Simulation summary

Q: What does LAK give for ReTiS2Se2 [P-6m2, No. 187] ((0001)-plane biaxial strain: -2.25%)?
A: The electronic density of states near the Fermi level (within about 0.2 eV) is 0.477 states/eV per atom and the spin polarization near E_F is 94.50 %.

Task: estimate the PBE result for ordered Ga0.5Al0.5 [Cmmm, No. 65].
Answer: computed band-gap energy 0.00 eV

Q: What does PET-OMat-S (machine-learned potential) give for Ru2NbTi [P4/mmm, No. 123]?
A: The atomic volume is 15.3 Å³ per atom.

Task: estimate the PET-OMat-S (machine-learned potential) result for NiHf2 [I4/mcm, No. 140].
Answer: atomic volume 17.8 Å³ per atom
When it is measured, the volume is 17.95 Å³/atom (diffraction).